{"formula": "In5AsP4", "sg": "#123", "xc": "r²SCAN+rVV10", "calculated band gap [eV]": 0.00}
{"formula": "BaSnRuO5", "sg": "#160", "xc": "DFT (r2SCAN)", "formation energy [eV/atom]": -1.92}
{"formula": "HoCr2O5", "sg": "#63", "xc": "r²SCAN+U", "formation energy [eV/atom]": -2.68}
{"formula": "Sn2O4Se", "sg": "#3", "xc": "r²SCAN+rVV10", "volume [Å³/atom]": 15.3}
{"formula": "Cu5RuO4", "sg": "Pmmm", "xc": "DFT (r2SCAN)", "remark": "the magnetic order is undecided", "largest atomic moment [μB]": 1.34, "magnetisation [T]": 0.00, "size of the spin polarisation at Fermi level [%]": 0.00, "lead of parallel spins over the best other order [meV per magnetic atom]": -3}
{"formula": "CdGa2O2", "sg": "#61", "xc": "DFT (r2SCAN)", "volume [Å³/atom]": 17.5}
{"formula": "TiMn2", "sg": "#194", "experiment": "Young's modulus 217 GPa (micro-indentation at room temperature)", "xc": "DFT (r2SCAN)", "shear modulus [GPa]": 93, "Young's modulus [GPa]": 206}
{"formula": "ZrV2S5", "sg": "#5", "xc": "r²SCAN+rVV10", "volume [Å³/atom]": 19.2}
{"formula": "CaCl2(021) surface", "sg": "#60", "xc": "DFT (r2SCAN)", "surface energy [J/m2]": 0.34}
{"formula": "NiRh4Bi5", "sg": "P63/mmc", "xc": "a learned potential, harmonic, on a structure that the potential relaxed and DFT didn't", "lowest optical phonon at Γ (negative if imaginary) by a learned potential [cm⁻¹]": 25, "highest phonon at Γ without the LO shift by a learned potential [cm⁻¹]": 223, "lowest phonon among the waves that double the cell (negative if imaginary) by a learned potential [cm⁻¹]": 13, "most imaginary phonon (negative, or 0 if there is none) by a learned potential [cm⁻¹]": 0, "top of the phonon spectrum by a learned potential [cm⁻¹]": 225, "mean phonon frequency by a learned potential [cm⁻¹]": 115}
{"formula": "VTe", "sg": "#166", "xc": "r²SCAN+rVV10", "calculated least direct gap [eV]": 0.86}
{"formula": "IrO2", "sg": "P-3m1", "experiment": "IrO2 (P42/mnm): volume 10.68 Å³/atom (diffraction)", "xc": "DFT (r2SCAN)", "volume [Å³/atom]": 12.1}
{"formula": "VMo3S8", "sg": "#187", "xc": "DFT (r2SCAN)", "remark": "the magnetic order is undecided", "net magnetic moment [μB/atom]": 0.08}
{"formula": "Ir2O3F", "sg": "#2", "xc": "DFT (r2SCAN)", "remark": "the magnetic order is undecided", "net magnetic moment [μB/atom]": 0.05}
{"formula": "FeVSiO5", "sg": "C2/c", "xc": "r²SCAN+U", "lead of the best altermagnetic order over the best other [meV per magnetic atom]": -0.1}
{"formula": "AlGe2N3", "sg": "#187", "xc": "DFT (r2SCAN)", "calculated least direct gap [eV]": 1.47}